Computed values

crystal & space group & system & theory & remark & calculated band gap [eV] & observed \\
\hline
KRbAg2O4 & Amm2 & at 5 GPa & LAK & - & 1.19 & - \\
AgBF$_4$ & Cmcm, No. 63 & - & r2SCAN+D3(BJ)-ATM & - & 3.67 & - \\
Y$_2$BiO$_2$ & I4/mmm, No. 139 & +3% [100] uniaxial strain & HISS & - & 0.00 & unstrained Y2BiO2 (I4/mmm): band gap = 0 eV (a metal, no gap) \\
Al$_2$BAs$_3$ & I-4m2, No. 119 & 8 GPa & HSE06 & - & 1.41 & - \\
MgAs$_4$ & P2$_1$/c, No. 14 & - & HSE06 & - & 0.68 & - \\
TiWB & Cmcm & - & optB86b-vdW & - & 0.00 & - \\
AlTe & R-3m, No. 166 & - & PBE0 & - & 2.22 & - \\
HfZr$_2$Se$_5$S & Cm, No. 8 & - & evGW0@PBEsol & - & 1.22 & - \\
Y$_4$Ti$_4$Pb$_3$Ge & I4mm, No. 107 & - & HSE03 & - & 0.00 & - \\
B$_3$AlP$_3$As & Amm2, No. 38 & 3 GPa & OFR2 & - & 0.00 & - \\
GaAl$_3$BP$_5$ & R3m, No. 160 & biaxial ε$_∥$ = -1%, (0001) plane & HSE06 & - & 1.76 & - \\
TaHfVN$_3$ & P-6, No. 174 & - & optB88-vdW & - & 0.00 & - \\
TiNbAlC & P-3m1, No. 164 & - & HSE06 & - & 0.00 & - \\
CaCdO$_2$ & P4/mmm, No. 123 & - & HSE06 & - & 1.78 & Cd0.5Ca0.5O (alloy, Fm-3m): optical gap = 2.83 eV \\
TaAlRu$_4$ & F-43m, No. 216 & - & mBEEF & - & 0.00 & - \\
Mo2SSeTe2 & R3m & -1.2% biaxial strain in the (0001) plane & rVV10 & - & 0.51 & - \\
Cd$_3$SnS$_3$Se & R3m, No. 160 & - & HISS & doubtful & 0.69 & - \\
Y$_2$Ir$_6$B & Fm-3m, No. 225 & - & vdW-DF2 & - & 0.00 & - \\
ZnYAl$_4$ & Immm, No. 71 & - & HSE06 & - & 0.00 & - \\
Na$_3$La$_2$AcTe$_6$ & C2/m, No. 12 & - & HSE06 & - & 2.17 & - \\
Ta$_2$Nb$_2$CN & P3m1, No. 156 & biaxial ε$_∥$ = -2%, (11-20) plane & HSE12s+SOC & - & 0.00 & - \\
diamond (C) & - & -1% [110] uniaxial strain & rSCAN & - & 4.21 & unstrained C (diamond, Fd-3m): band gap = 5.5 eV (298 K) \\
K2ZnSnSeTe3 & Cm & - & HSE06 & - & 0.68 & - \\
NiAs-type NbS & - & biaxial ε$_∥$ = +1.5%, (10-10) plane & PBEsol & - & 0.00 & - \\